First-principles data

formula & symmetry & system & theory & result & lab value \\
\hline
ordered Mg$_{0.4}$Cd$_{0.4}$Zn$_{0.2}$S & Imm2, #44 & - & HSE12s+SOC & calculated smallest direct gap 3.144 eV; hole mass (harmonic mean over directions) 0.607 m_e & - \\
wurtzite GaP & P63mc & (11-20) surface, 5.7 Å film & GGA-PBEsol & calculated smallest direct gap 1.450 eV & GaP (P63mc): band gap = 2.19 eV (nanostructure, film, 10 K, photoluminescence excitation) \\
ordered K$_{0.5}$Li$_{0.5}$CuBr$_2$ & I222, #23 & - & r²SCAN & calculated smallest direct gap 3.026 eV & - \\
Cs2CaCl2I2 & I4/mmm & (100) surface, 13.5 Å film & PBEsol+D3(BJ) & calculated smallest direct gap 4.073 eV & - \\
GeRhTe$_3$ & R$\bar{3}$, #148 & two-dimensional crystal, 2L & r²SCAN & calculated smallest direct gap 1.049 eV & - \\
RbAgH2Br4 & I222 & - & HISS & calculated smallest direct gap 4.910 eV & - \\
MgCN$_2$(11$\bar{2}$0) surface & P6$_3$/mmc, #194 & 6.5 Å thick film & HSEsol & calculated smallest direct gap 4.687 eV & - \\
USeO$_5$ & P2$_1$/m, #11 & two-dimensional crystal, 2L & HSE06+D3(BJ) & calculated smallest direct gap 4.210 eV & - \\
SnCsS$_3$(110) surface & P$\bar{1}$, #2 & 10.8 Å thick film & GGA-PBEsol & calculated smallest direct gap 1.876 eV & bulk SnCsS3 (triclinic, P-1): band gap = 2.44 eV \\
BeSnSb2 & - & (110) film, about 11 Å thick (on the ordered crystal's own axes), with As for the outermost Sb & HSE & calculated smallest direct gap 0.789 eV & - \\
ordered In$_{0.5}$Ga$_{1.5}$NAs(010) surface & Cm, #8 & 9.0 Å thick film & HSE & calculated smallest direct gap 0.496 eV & - \\
ordered Ga$_{0.8}$Al$_{0.2}$P$_{0.2}$Sb$_{0.8}$ & Imm2, #44 & - & HSE & calculated smallest direct gap 0.869 eV & - \\